Simulation summary

r²SCAN gives orthorhombic CoHoSi2 (space group Cmcm, no. 63) a permittivity at 633 nm (ε1) of 1.2 and a permittivity at 633 nm (ε2) of 11.
r2SCAN+rVV10 gives orthorhombic UPt3Rb2Se6 (space group Fmmm, no. 69) a volume of 27.2 Å³ per atom. As measured, it has a volume of 27.03 Å³/atom (100 K, diffraction).
HSE06 predicts that tetragonal Cs2SiIBr5 (space group I4mm, no. 107) has a calculated least direct gap of 2.06 eV, a calculated band gap with spin-orbit coupling of 1.83 eV and a calculated least direct gap with spin-orbit coupling of 1.83 eV.
r²SCAN gives Ti3Nb2Ga2 (space group R-3m) a permittivity at 633 nm (ε1) of 2.2 and a permittivity at 633 nm (ε2) of 27.